| compound | symmetry | case | functional | remark | result | experimental value |
|---|---|---|---|---|---|---|
| Na6CS | Pmmm | at 3 GPa | DFT-PBEsol | - | maximum distance from Na to its first-shell neighbors 3.014 Å; ΔV/V -11.00 % | - |
| Nb3Sn | Pm-3m | -1.5% biaxial strain in the (111) plane, other dimensions held | DFT-PBE | doubtful | mean Fermi velocity ⟨v$_F$⟩ 3.073 10⁵ m/s | - |
| ordered Mg$_{0.5}$Zn$_{0.5}$O | No. 156 | +2% biaxial strain parallel to (0001) | GLLB-SC | doubtful | directionally averaged hole effective mass (harmonic mean) 0.852 m_e | - |
| SnZnSeTe | R3m | - | DFT (LDA) | doubtful: it includes the strain energy of another functional's geometry | formation energy per atom -0.24 eV/atom | - |
| InLi$_3$O$_2$ | No. 166 | under 7.5 GPa | DFT-PBE | - | V/N 14.0 Å^3/atom | - |
| Ag$_2$F$_5$V | No. 15 | - | PBE+U | - | maximum site-projected spin moment 1.900 μB | - |
| BGa$_7$P$_8$ | No. 6 | - | DFT-PBEsol | - | isotropic aggregate V$_P$ 6.408 km/s; transverse sound velocity v$_t$ of the polycrystalline aggregate 3.761 km/s; Θ$_D$ (elastic) 466.7 K | - |
| CN$_4$Sn$_2$ | No. 41 | - | RPBE | doubtful | directionally averaged hole effective mass (harmonic mean) 1.278 m_e | - |
| VCuBr2F | P2/m | - | DFT-PBEsol | - | total magnetic moment per atom 0.00 μ_B/atom | - |
| O$_5$Ta$_2$ | No. 65 | -1% biaxial strain parallel to (010) | HSE06@PBE | - | theoretical smallest direct gap 4.704 eV | unstrained O5Ta2 (Amm2): band gap = 4.0 eV (powder, diffuse reflectance) |
| HfSnSi | Fdd2 | at 1.5 GPa | DFT-PBEsol | - | mean density of states in a window of roughly ±0.2 eV centred on E$_F$ 0.340 states/eV per atom | - |
| Ga3AlAs4 | Cm | +4.5% uniaxial strain along [001], other dimensions held | DFT-PBE | doubtful: the gap is so narrow that the bands may be inverted | average electron effective mass 0.03 m_e | - |
| RbMnPtF5 | Imma | - | PBE+U | - | maximum site-projected spin moment 4.660 μB | - |
| Ge$_2$Sc$_2$Te$_5$ | No. 164 | - | vdW-DF-C09 | - | average electron effective mass 0.50 m_e | - |
| K$_4$P$_2$Zn | No. 166 | +1% equibiaxial strain in (0001), other strain components zero | DFT-PBE | - | mean NN distance 2.855 Å; minimum distance from Zn to its nearest neighbors 2.226 Å; maximum distance from Zn to its first-shell neighbors 2.226 Å | - |
| Pb2TiRuO6 | Fm-3m | - | SevenNet-0 (machine-learned potential) | - | isotropic aggregate V$_P$ 5.090 km/s; transverse sound velocity v$_t$ of the polycrystalline aggregate 2.141 km/s; Θ$_D$ (elastic) 309.8 K | - |